Simulation summary

mBEEF run on Pt6ZrSi4 (space group P-6m2, no. 187) finished: electronic DOS in a window of about ±0.4 eV centered on the Fermi energy = 0.333 states/eV per atom
PBEsol run on zirconium trialuminide (Al3Zr) (space group P4/mmm, no. 123) finished: lowest optical phonon frequency at Γ (imaginary shown as negative) = 102.7 cm-1
PET-OMat-S (machine-learned potential) run on Al4P2AsSb (space group P-4m2, no. 115) (remark: without LO-TO splitting) finished: ω_max(Γ) = 419 cm-1
SevenNet-0 (machine-learned potential) run on AlGa3As2Sb2 (space group P3m1, no. 156) (remark: without LO-TO splitting) finished: ω_max(Γ) = 296 cm-1
RPA@r2SCAN run on AlCuRhHf (space group F-43m, no. 216) finished: enthalpy of formation = -0.62 eV atom⁻¹
BLYP run on CdScNaCl6 (space group P3, no. 143) finished: average volume per atom = 24.2 Å³ per atom
rev-vdW-DF2 run on Cd3Mg2SSe4 (space group R3m, no. 160), (0001) in-plane biaxial strain of -1.5% finished: computed band gap = 0.94 eV
HSE06 run on PdIrGe2 (space group Pmc21) finished: average volume per atom = 15.7 Å³ per atom
optB88-vdW run on ZnIr2Ti (space group P4/mmm, no. 123) (remark: doubtful: it includes the strain energy of another functional's geometry) finished: enthalpy of formation = -0.62 eV atom⁻¹
PBEsol run on VMo (space group Pm-3m) finished: bulk modulus B0 = 244 GPa
HSE06 run on AlZnTi6 (space group Pm-3, no. 200) finished: bulk modulus B0 = 116 GPa
r2SCAN+SOC run on Pt2Rb3CsH4 (space group Amm2, no. 38) finished: me* = 0.39 m0
PET-OMat-S (machine-learned potential) run on ZnCdP4 (space group Pc), +4.5% shear strain between [010] and [001] finished: total energy per atom referenced to zero strain = 4.770 meV atom⁻¹, σ_shear = 1.540 GPa
HSE06 run on RuNb2 (space group I4/mcm, no. 140), same cell size and shape as Nb2Fe finished: computed band gap = 0.00 eV
r2SCAN run on ZnZr2Cd2 (space group I4/mmm, no. 139), same cell size and shape as Mg2Zr2Zn finished: ρλ product along [001] = 42.27 10⁻¹⁶ Ω m²
PBEsol run on ScIrGa2 (space group Cmcm), +1.5% uniaxial strain along [010] finished: lowest optical phonon frequency at Γ (imaginary shown as negative) = 60.49 cm-1
HISS+SOC run on rock-salt gallium telluride, -3% uniaxial deformation along [111] (remark: without LO-TO splitting) finished: ω_max(Γ) = 73 cm-1 [measured: unstrained GaTe (C2/m): highest zone-centre phonon 284 cm⁻¹ (Raman scattering)]
HSE06 run on Ag2LiSbS4 (space group I-4, no. 82) finished: average volume per atom = 23.6 Å³ per atom
r2SCAN run on ZnBe2MgS4 (space group P-42m, no. 111) (remark: without LO-TO splitting) finished: ω_max(Γ) = 557 cm-1
SevenNet-l3i5 (machine-learned potential) run on CdPt3 (space group P4/mmm, no. 123) finished: bulk modulus B0 = 195 GPa
r2SCAN run on LiSr2O2Br (space group R-3m, no. 166) finished: average volume per atom = 22.0 Å³ per atom
PBEsol run on ZnSiPSb (space group I2_12_12_1, no. 24) finished: enthalpy of formation = -0.06 eV atom⁻¹
LDA run on Mg3SSe2 (space group Immm), -1% biaxial strain in the (001) plane finished: average volume per atom = 18.9 Å³ per atom
PET-MAD-S 1.6 (machine-learned potential) run on TiSi3C4 (space group P3m1, no. 156) (remark: without LO-TO splitting) finished: ω_max(Γ) = 889 cm-1
r2SCAN run on iron monosilicide (FeSi) (space group P6_3/mmc, no. 194) finished: average volume per atom = 15.9 Å³ per atom
PBEsol+D3(BJ) run on AlGaSb2 (space group Pmn2_1, no. 31) finished: hole effective mass (harmonic mean over directions) = 0.145 m0
PBEsol run on Cs3TeO4F (space group P-43m, no. 215) (remark: without LO-TO splitting) finished: ω_max(Γ) = 769 cm-1
EAM (force field) run on Pt5Mg (space group Cmmm, no. 65), +1.5% strain along [100], no Poisson relaxation (remark: without LO-TO splitting) finished: ω_max(Γ) = 360 cm-1
r2SCAN+rVV10 run on PtSn2S3Se3 (space group Cm, no. 8) finished: average volume per atom = 23.2 Å³ per atom
PET-MAD-S 1.6 (machine-learned potential) run on KBC (space group P6_3/mmc, no. 194) finished: Voigt–Reuss–Hill shear modulus = 112.2 GPa, modulus of elasticity (Hill average) = 258.4 GPa, C11 = 404.3 GPa, C12 = 40.25 GPa, C13 = -9.15 GPa, C33 = 288.1 GPa
r2SCAN run on SrCuBiTe3 (space group P21/m) finished: average volume per atom = 32.2 Å³ per atom
r2SCAN+rVV10 run on ScSb (space group P63/mmc), at 0.5 GPa finished: average volume per atom = 25.7 Å³ per atom [measured: ScSb (Fm-3m) at ambient pressure: volume 24.87 Å³/atom (diffraction)]